Simulation summary

crystal	symmetry	system	expt.	theory	result
rhombohedral SnVO2	R-3m	-	-	PBEsol+DMFT	computed energy band gap 0.00 eV
tetragonal SnIn2AgSr	I4mm	-	-	DFT-LDA	electronic density of states near the Fermi level (within about 0.2 eV) 0.230 states/eV per atom
tetragonal Zr4Si4SeS3	I4mm	-	-	DFT (PBEsol)	volume per atom 17.0 Å³ per atom
orthorhombic ThMgN2	Pmmn	-	-	DFT (PBEsol)	volume per atom 15.5 Å³ per atom
tetragonal In3Ti	I4/mmm	-	-	optB88-vdW	frequency of the lowest Γ-point optical mode (negative values denote imaginary frequencies) 70.61 cm^-1
monoclinic AuCuTlRbI4	C2	-	-	SevenNet-0 (machine-learned potential)	maximum zone-centre vibrational frequency of the computational cell 227.7 cm^-1
CuInSn	P42/mmc	on the lattice of AuInSn	-	HISS	electronic density of states near the Fermi level (within about 0.2 eV) 0.393 states/eV per atom
cubic GaPd	Pm-3m	-	GaPd (P213): volume 14.68 Å³/atom (295 K, diffraction)	hybrid DFT (HSE06)	volume per atom 14.7 Å³ per atom
MgPt2In	I4/mmm	-	-	DFT (r2SCAN)	formation enthalpy -0.75 eV atom⁻¹
orthorhombic Hf6TeSe3	Amm2	biaxially strained by +1.5% in the (001) plane, cell otherwise fixed	-	rVV10	electronic density of states near the Fermi level (within about 0.2 eV) 0.400 states/eV per atom; strain energy Es 7.839 meV per atom; mean biaxial stress (tension positive) 3.409 GPa
tetragonal AuFeSc2C	P4/mmm	at 4 gigapascals	-	DFT (r2SCAN)	frequency of the lowest Γ-point optical mode (negative values denote imaginary frequencies) 67.08 cm^-1
rhombohedral Sn2NaAgBr6	R3	-	-	DFT (PBEsol)	volume per atom 31.2 Å³ per atom
tetragonal MoWV2Ta2	P4mm	-	-	DFT (PBEsol)	volume per atom 15.3 Å³ per atom
cubic Mg3BeS4	P-43m	-	-	DFT-LDA	mean clamped-ion dielectric constant 4.530; zero-frequency electronic refractive index (directional average) 2.128; ne − no 0.000
tetragonal GaMn2Ge	I4mm	-	-	PET-OMat-S (machine-learned potential)	Voigt–Reuss–Hill shear modulus 81.82 GPa; isotropic Young's modulus in the Voigt–Reuss–Hill (VRH) scheme 201.5 GPa; stiffness matrix element C11 233.8 GPa; stiffness matrix element C12 48.91 GPa; stiffness matrix element C13 79.71 GPa; stiffness matrix element C33 243.6 GPa
K2Li2SeTe	P4mm	+2.4% uniaxial strain along [110]	-	DFT-LDA	strain energy Es 1.961 meV per atom; σ_uniaxial (tensile > 0) 1.027 GPa